Calculated properties

Task: estimate the r2SCAN meta-GGA result for Au4V [No. 87] (spins up-up-down).
Answer: DOS within ~0.4 eV of EF 0.540 states/eV per atom, spin polarization ratio near the Fermi energy 20.55 % and largest local magnetic moment (spin contribution) 2.278 μB
Experimentally, Au4V (I4/m) has an ordered moment of 1 μB (for V, pulsed-field magnetization).

Q: What does LAK give for AsS3Tl3 [No. 160] (-1.6% biaxial strain in the (0001) plane)?
A: The elastic strain energy is 1.288 meV/atom and the average in-plane normal stress (+ tensile, − compressive) is -0.380 GPa.

Task: estimate the DFT (PBEsol) result for N2OTaY [No. 12].
Answer: shortest Ta nearest-neighbor distance 2.027 Å

Task: estimate the PET-OMAD-S (machine-learned potential) result for Ga4AlAsP4 [Imm2] (+6.75% shear strain between [100] and [010]).
Answer: elastic strain energy 8.525 meV/atom and shearing stress 1.946 GPa

Q: What does r²SCAN+rVV10 give for bismuth disulfide (BiS2) [No. 12]?
A: The electron effective mass is 0.43 m_e.

Task: estimate the N12 result for Cu2ScAlSe4 [I-42m].
Answer: enthalpy of formation -0.69 eV per atom

Q: What does SevenNet-0 (machine-learned potential) give for CoCrF6 [No. 148]?
A: The mean atomic volume is 13.6 Å³/atom.

Task: estimate the r2SCAN meta-GGA result for Pt3Pd4Cu [I4/mmm] (at 15 GPa).
Answer: theoretical bandgap 0.00 eV